{"formula": "nickel monoantimonide (NiSb)", "sg": "#194", "case": "started as wurtzite", "xc": "PET-OMat-S (machine-learned potential)", "energy relative to the P63/mmc structure [meV/atom]": 290.0}
{"formula": "Sn2Ni3Ag2", "sg": "#12", "case": "-2.4% biaxial strain in the (001) plane", "xc": "PBEsol", "lattice constant a [Å]": 11.44, "lattice constant b [Å]": 3.895, "lattice constant c [Å]": 5.487, "density [g/cm³]": 9.123, "mean distance to the nearest neighbour [Å]": 2.532, "shortest distance from Ni to its first shell of neighbours [Å]": 2.502}
{"formula": "ordered W0.5Mo0.5S1.25Se0.75", "case": "nanosheet", "xc": "MS2", "remark": "doubtful", "hole mass (harmonic mean over directions) [m_e]": 0.510}
{"formula": "monoclinic titanium(II) oxide", "xc": "PBE", "shortest distance from O to its first shell of neighbours [Å]": 1.994, "longest distance from O to its first shell of neighbours [Å]": 2.148}
{"formula": "indium(II) sulfide (InS)", "case": "nanosheet, on the lattice of InSe", "xc": "r²SCAN", "ionization energy [eV]": 6.36}
{"formula": "Sr2OBr2", "sg": "Cmmm", "xc": "PBEsol", "remark": "doubtful", "hole mass (harmonic mean over directions) [m_e]": 1.338}
{"formula": "LuScO3", "sg": "#156", "xc": "PBEsol", "static dielectric constant": 21.5}
{"formula": "TaSiAs", "sg": "#129", "case": "+1% biaxial strain in the (001) plane", "xc": "LDA", "volume [Å³/atom]": 15.8, "measured": "unstrained TaSiAs (P4/nmm): volume = 16.03 Å³/atom (diffraction)"}
{"formula": "ilmenite-type sodium niobium oxide", "sg": "#148", "xc": "MACE-MPA-0 (machine-learned potential)", "formation energy [eV/atom]": -2.59, "measured": "NaNbO3 (Pbcm): formation enthalpy = -1315.9 kJ/mol (298 K)"}
{"formula": "Si2GeSn", "sg": "P3m1", "case": "+2% biaxial strain in the (0001) plane", "xc": "SevenNet-0 (machine-learned potential)", "energy relative to the unstrained cell [meV/atom]": 6.276, "mean in-plane stress, positive in tension [GPa]": 1.974}
{"formula": "In4TeSeS2", "sg": "P3m1", "xc": "HSE06", "calculated band gap [eV]": 0.79}
{"formula": "V3TaO8", "sg": "#38", "xc": "HSEsol", "largest spin moment on one atom [μB]": 1.653}
{"formula": "CrZrN2", "sg": "#164", "xc": "SevenNet-l3i5 (machine-learned potential)", "remark": "not the ground state", "shear modulus (Hill average) [GPa]": 77.99, "Young's modulus (Hill average) [GPa]": 204.5, "elastic constant C11 [GPa]": 269.3, "elastic constant C12 [GPa]": 93.01, "elastic constant C13 [GPa]": 133.8, "elastic constant C33 [GPa]": 419.2}
{"formula": "Ti4Ru2CN", "sg": "P-3m1", "xc": "SevenNet-0 (machine-learned potential)", "formation energy [eV/atom]": -0.93}
{"formula": "ordered CsAg2Cl2I0.5Br0.5", "sg": "#6", "case": "-2.4% uniaxial strain along [001]", "xc": "PBE+D3(BJ)", "calculated smallest direct gap [eV]": 2.313}
{"formula": "zinc-blende CdTe", "sg": "F-43m", "case": "-0.5% uniaxial strain along [111]", "xc": "r2SCAN+SOC", "volume [Å³/atom]": 35.2, "measured": "unstrained CdTe (F-43m): volume = 34.01 Å³/atom (diffraction)"}
{"formula": "purple gold (AuAl2)", "sg": "#225", "case": "on the lattice of AuGa2", "xc": "MACE-MPA-0 (machine-learned potential)", "bulk modulus [GPa]": 68}
{"formula": "PdCa4O6", "sg": "#167", "case": "-2.4% biaxial strain in the (0001) plane", "xc": "HSE06@PBE", "calculated smallest direct gap [eV]": 3.566}
{"formula": "HfZrMo2C4", "sg": "C2/m", "case": "-2.4% biaxial strain in the (001) plane", "xc": "LDA", "density of states within about 0.2 eV of the Fermi level [states/eV per atom]": 0.296}
{"formula": "Sn3CaO4", "case": "nanosheet, +1% biaxial strain in its plane", "xc": "HSE06@PBE", "remark": "doubtful", "ionization energy [eV]": 5.73}
{"formula": "aluminium (Al)", "sg": "#225", "xc": "PBE", "density of states within about 0.2 eV of the Fermi level [states/eV per atom]": 0.395, "mean Fermi velocity [10⁵ m/s]": 15.12}
{"formula": "gallium(III) antimonide (GaSb)", "sg": "#123", "case": "at 3 GPa", "xc": "PBEsol", "lattice constant a [Å]": 3.194, "lattice constant c [Å]": 4.306, "density [g/cm³]": 7.240, "mean distance to the nearest neighbour [Å]": 3.120, "shortest distance from Ga to its first shell of neighbours [Å]": 3.120, "longest distance from Ga to its first shell of neighbours [Å]": 3.194, "measured": "GaSb (F-43m) at ambient pressure: density = 5.619 g/cm³ (single crystal, 293 K)"}
{"formula": "lanthanum stannate pyrochlore", "case": "-4.5% biaxial strain in the (001) plane", "xc": "PET-MAD-S 1.6+D3(BJ) (machine-learned potential)", "volume [Å³/atom]": 13.2}
{"formula": "LiInO", "sg": "#111", "xc": "MACE-MPA-0 (machine-learned potential)", "remark": "without LO-TO splitting", "highest zone-center phonon frequency [cm-1]": 740}
{"formula": "RhAl3", "sg": "Pm-3m", "case": "+2% uniaxial strain along [111], other dimensions held", "xc": "PET-OMat-S (machine-learned potential)", "energy relative to the unstrained cell [meV/atom]": 3.462, "uniaxial stress, positive in tension [GPa]": 3.646}
{"formula": "ordered Sr0.5Ca0.5SnO3", "sg": "#225", "case": "at 5 GPa", "xc": "HSE06", "calculated smallest direct gap [eV]": 3.818}
{"formula": "NbZrSr2O6", "sg": "#87", "case": "+2.4% biaxial strain in the (100) plane, other dimensions held", "xc": "CHGNet 0.3.0 (machine-learned potential)", "energy relative to the unstrained cell [meV/atom]": 12.49, "mean in-plane stress, positive in tension [GPa]": 5.683}
{"formula": "ordered Na0.5Li0.5C", "sg": "#44", "case": "+2% biaxial strain in the (010) plane", "xc": "PBE", "lowest optical phonon at the zone centre (negative if imaginary) [cm⁻¹]": 173.8}
{"formula": "tetragonal strontium titanium oxide", "case": "-3% biaxial strain in the (001) plane, other dimensions held", "xc": "LDA", "mean electron effective mass [m_e]": 0.61, "measured": "unstrained SrTiO3 (I4/mcm): electron mass = 1.5 m_e (single crystal, quantum oscillations)"}
{"formula": "ordered Sn0.25Ge0.75", "sg": "#160", "case": "-0.5% uniaxial strain along [11-20]", "xc": "LDA", "volume [Å³/atom]": 24.5}
{"formula": "TiSiO4", "sg": "Cmmm", "xc": "revPBE", "mean electron effective mass [m_e]": 0.86}
{"formula": "Ru3Mo", "sg": "#44", "case": "+0.75% uniaxial strain along [001]", "xc": "PBEsol", "volume [Å³/atom]": 13.8}